Compound; Symmetry; System; Theory; Theoretical bandgap energy [eV]; experiment
lanthanum sodium gold oxide La3NaAu2O6; C2/m, No. 12; -; LAK; 3.09; -
Cu2BrI; P3m1, No. 156; on the lattice of Cu2ClI; HSE03; 2.02; -
B2PN; -; 2D form, -1.5% biaxial strain in its plane; AM05; 1.54; -
GaAlPSb; I212121, No. 24; +5.4% shear strain between [100] and [001]; PBE0@PBE; 1.51; -
zirconium tin oxide ZrSnO4; C2, No. 5; +1.5% biaxial strain in the (001) plane; LAK; 3.24; -
CuAu-type InGaP2; -; -; HSEsol; 1.77; Ga0.5In0.5P (alloy, F-43m): band gap = 1.85 eV (direct)
calcium cadmium phosphide CaCd2P2; P-3m1, No. 164; +2% biaxial strain in the (0001) plane, other dimensions held; HSE06@PBE; 1.43; unstrained CaCd2P2 (P-3m1): band gap = 1.58 eV (powder, photoluminescence)
1T-hafnium disulphide; P-3m1, No. 164; +0.8% biaxial strain in the (0001) plane; GW (G₀W₀@LDA); 1.93; unstrained HfS2 (1T layered, P-3m1): band gap = 2.0 eV
copper gallium aluminum oxide Cu2GaAlO4; C2/m, No. 12; -; HSE; 2.96; CuAl0.5Ga0.5O2 (alloy, R-3m): band gap = 2.84 eV (optical absorption)
gamma-C2S; -; -; HSE06@PBE; 6.05; -
Ga3N2As; P3m1, No. 156; +1% biaxial strain in the (0001) plane; LDA; 0.00; -
Cr3GaB4; Pmmm; +2.4% biaxial strain in the (001) plane; LDA; 0.00; -
3C-silicon carbide; -; -; GW (G₀W₀@LDA); 2.28; band gap = 2.4 eV (3C, 300 K)
tetragonal zircon BVO; I41/amd, No. 141; +2.4% biaxial strain in the (001) plane; GGA-PBE; 2.77; -
Cs2ZrI6; Fm-3m; -1.6% biaxial strain in the (001) plane; GGA-PBEsol; 1.53; -
barium lead titanium oxide BaPbTi2O6; Pmm2, No. 25; on the lattice of BaPbZr2O6; r2SCAN+rVV10; 2.78; -
bismuth scandate; R-3c, No. 167; -; GGA-PBEsol; 1.97; -
Sn3ZrS4Se4; P-3m1, No. 164; -; LDA; 0.52; -
Ti4GeC3; P-43m, No. 215; -; r2SCAN+rVV10; 0.00; -
HAuO2; Pmn21, No. 31; -; AM05; 1.26; -
cadmium zinc sulfide CdZnS2; P-4m2, No. 115; -4.5% uniaxial strain along [100], other dimensions held; GGA-PBE; 1.34; -
BiTeCl; P63mc; +1.6% biaxial strain in the (0001) plane; LDA (VWN); 0.95; unstrained BiTeCl (polar hexagonal layered, P63mc): band gap = 0.7 eV (optical spectroscopy)
K3Cl2Br; P-6m2, No. 187; P-6m2 order with 19% unlike pairs; HSE; 5.54; -
yttrium indium nitride YIn2N3; P-3m1, No. 164; -; HSEsol; 1.68; -